Simulation summary

LaZnSb$_2$ (space group P4/nmm) was studied in r²SCAN, where its mean density of states in a window of roughly ±0.2 eV centred on E$_F$ equals 0.376 states/eV per atom.

Within revPBE, ZrN (space group P6$_3$/mmc) (+1.5% isotropic strain within the (10$\bar{1}$0) plane) is found to have a mean density of states in a window of roughly ±0.2 eV centred on E$_F$ of 0.294 states/eV per atom.

Within r2SCAN+rVV10, Ti$_2$CN (space group R$\bar{3}$m) (pressurized to 7.5 GPa) is found to have a mean density of states in a window of roughly ±0.2 eV centred on E$_F$ of 0.308 states/eV per atom and a Fermi-surface average of v$_F$ of 6.434 10⁵ m/s.

CoCu (space group I4$_1$/amd) was studied in r²SCAN, where its mean density of states in a window of roughly ±0.2 eV centred on E$_F$ equals 0.700 states/eV per atom, its Fermi-surface average of v$_F$ equals 3.628 10⁵ m/s, its near-E$_F$ spin polarization equals -62.08 % and its maximum local spin moment equals 1.950 μB.

Within PBE, PtNiGeSi (space group Pm) (at 5 GPa) is found to have a mean density of states in a window of roughly ±0.2 eV centred on E$_F$ of 0.350 states/eV per atom.

Ti$_5$Al$_2$C$_3$ MAX phase (+2% isotropic strain within the (0001) plane) was studied in LDA, where its mean density of states in a window of roughly ±0.2 eV centred on E$_F$ equals 0.307 states/eV per atom, its strain energy equals 12.25 meV/atom and its average of the two in-plane principal stresses (tension taken as positive) equals 7.578 GPa.

CrNiSTe (space group P3m1) was studied in PBE (remark: doubtful: the run may have ended in a false, metastable or unconverged electronic or spin state), where its mean density of states in a window of roughly ±0.2 eV centred on E$_F$ equals 1.666 states/eV per atom, its Fermi-surface average of v$_F$ equals 1.363 10⁵ m/s and its maximum local spin moment equals 0.000 μB.

Within WC, Ti$_3$AlN$_4$ (space group P3m1) is found to have a mean density of states in a window of roughly ±0.2 eV centred on E$_F$ of 0.605 states/eV per atom.

HfZrSiGe (space group Pm) was studied in r²SCAN, where its mean density of states in a window of roughly ±0.2 eV centred on E$_F$ equals 0.291 states/eV per atom.

Within optB88-vdW, Zr$_2$CoRuNi$_2$Si$_4$ (space group C222) is found to have a mean density of states in a window of roughly ±0.2 eV centred on E$_F$ of 0.535 states/eV per atom, a near-E$_F$ spin polarization of -10.35 % and a maximum local spin moment of 0.372 μB.

FeCoNi$_2$ (space group I$\bar{4}$m2) was studied in r²SCAN, where its mean density of states in a window of roughly ±0.2 eV centred on E$_F$ equals 0.853 states/eV per atom, its Fermi-surface average of v$_F$ equals 2.929 10⁵ m/s, its near-E$_F$ spin polarization equals -68.45 % and its maximum local spin moment equals 2.981 μB.

B2 FeAl (ε_[001] = +2%, uniaxial) was studied in PBE, where its mean density of states in a window of roughly ±0.2 eV centred on E$_F$ equals 1.115 states/eV per atom, its Fermi-surface average of v$_F$ equals 2.978 10⁵ m/s, its near-E$_F$ spin polarization equals -78.49 %, its maximum local spin moment equals 0.825 μB, its strain energy equals 2.287 meV/atom and its axial stress under uniaxial loading (tensile positive) equals 2.791 GPa. Experimentally, unstrained FeAl (Pm-3m) has an ordered moment of 0 μB (for Fe).

CuSn3O4 (space group P4mm) (+2% biaxial strain in the (001) plane) was studied in optB88-vdW, where its mean density of states in a window of roughly ±0.2 eV centred on E$_F$ equals 0.221 states/eV per atom.

Sn2CGe (space group P3m1) was studied in PBE (remark: doubtful), where its mean density of states in a window of roughly ±0.2 eV centred on E$_F$ equals 0.120 states/eV per atom.

Within PBE, Ru$_2$ClBr$_5$ (space group Amm2) is found to have a mean density of states in a window of roughly ±0.2 eV centred on E$_F$ of 0.725 states/eV per atom.

Within r²SCAN, TaVSe$_5$ (space group I4mm) is found to have a mean density of states in a window of roughly ±0.2 eV centred on E$_F$ of 0.638 states/eV per atom.

Within r²SCAN, Ti$_3$MoSi$_3$Ge (space group Pmm2) (ε$_{biax}$ = +2.4% in the (100) plane, all other strains zero) is found to have a mean density of states in a window of roughly ±0.2 eV centred on E$_F$ of 0.535 states/eV per atom, a strain energy of 16.04 meV/atom and an average of the two in-plane principal stresses (tension taken as positive) of 6.931 GPa.

MnFeAs (space group P-62m) was studied in SCAN, where its mean density of states in a window of roughly ±0.2 eV centred on E$_F$ equals 0.301 states/eV per atom, its near-E$_F$ spin polarization equals 62.96 % and its maximum local spin moment equals 3.515 μB. Experiment gives MnFeAs (Cu2Sb type, P4/nmm) an ordered moment of 3.6 μB (for Mn, M(II) site, mainly Mn).

Within LDA, a sheet of Re$_2$S$_2$SeTe is found to have a mean density of states in a window of roughly ±0.2 eV centred on E$_F$ of 0.254 states/eV per atom.

VNbO$_4$ (space group Cmmm) (ε$_{biax}$ = +2% in the (100) plane, all other strains zero) was studied in PBE, where its mean density of states in a window of roughly ±0.2 eV centred on E$_F$ equals 0.592 states/eV per atom, its near-E$_F$ spin polarization equals 91.21 %, its maximum local spin moment equals 1.695 μB, its strain energy equals 12.12 meV/atom and its average of the two in-plane principal stresses (tension taken as positive) equals 8.507 GPa.

Within PBEsol, orthorhombic NiGe (space group Pnma) (-2.4% biaxial strain in the (001) plane) is found to have a mean density of states in a window of roughly ±0.2 eV centred on E$_F$ of 0.340 states/eV per atom, a strain energy of 10.41 meV/atom and an average of the two in-plane principal stresses (tension taken as positive) of -5.574 GPa.

Within LDA, CsCl-type AgGd (remark: doubtful) is found to have a mean density of states in a window of roughly ±0.2 eV centred on E$_F$ of 1.125 states/eV per atom and a near-E$_F$ spin polarization of -26.14 %.

Within PBEsol, MnCoPI (space group P3m1) is found to have a mean density of states in a window of roughly ±0.2 eV centred on E$_F$ of 0.632 states/eV per atom, a Fermi-surface average of v$_F$ of 2.910 10⁵ m/s, a near-E$_F$ spin polarization of 14.07 % and a maximum local spin moment of 3.663 μB.

Within PBEsol, NaYAsBr (space group P4/mmm) (-1% isotropic strain within the (001) plane) (remark: doubtful) is found to have a mean density of states in a window of roughly ±0.2 eV centred on E$_F$ of 0.032 states/eV per atom.

Within rev-vdW-DF2, TaSn$_2$S$_6$ (space group P$\bar{3}$m1) is found to have a mean density of states in a window of roughly ±0.2 eV centred on E$_F$ of 0.243 states/eV per atom.

Within LDA, Sc6TiTe2 (space group P-62m) (on the lattice of Sc6NiTe2) is found to have a mean density of states in a window of roughly ±0.2 eV centred on E$_F$ of 1.275 states/eV per atom and a maximum local spin moment of 0.055 μB.

InAuPdSn (space group F$\bar{4}$3m) was studied in RPBE, where its mean density of states in a window of roughly ±0.2 eV centred on E$_F$ equals 0.520 states/eV per atom and its Fermi-surface average of v$_F$ equals 7.457 10⁵ m/s.

TaNb$_3$C$_4$ (space group C2/m) (pressurized to 1.5 GPa) was studied in revTPSS, where its mean density of states in a window of roughly ±0.2 eV centred on E$_F$ equals 0.357 states/eV per atom.

L10 NiFe (space group P4/mmm) (+2% uniaxial strain along [001]) was studied in r²SCAN, where its mean density of states in a window of roughly ±0.2 eV centred on E$_F$ equals 0.601 states/eV per atom, its Fermi-surface average of v$_F$ equals 5.097 10⁵ m/s, its near-E$_F$ spin polarization equals -51.75 %, its maximum local spin moment equals 2.902 μB, its strain energy equals 2.038 meV/atom and its axial stress under uniaxial loading (tensile positive) equals 3.458 GPa. Experimentally, unstrained Fe0.5Ni0.5 (alloy, Fm-3m) has an ordered moment of 2.54 μB (single crystal, for Fe, 300 K, disordered, neutron scattering).

Pt$_6$InSb (space group P4/mmm) was studied in PBE, where its mean density of states in a window of roughly ±0.2 eV centred on E$_F$ equals 0.372 states/eV per atom.

CdIn$_2$GeO$_6$ (space group P$\bar{6}$m2) (pressurized to 5 GPa) was studied in r²SCAN, where its mean density of states in a window of roughly ±0.2 eV centred on E$_F$ equals 0.073 states/eV per atom.

MnCoB$_2$ (space group I$\bar{4}$m2) was studied in AM05, where its mean density of states in a window of roughly ±0.2 eV centred on E$_F$ equals 0.647 states/eV per atom, its near-E$_F$ spin polarization equals 36.04 % and its maximum local spin moment equals 1.494 μB.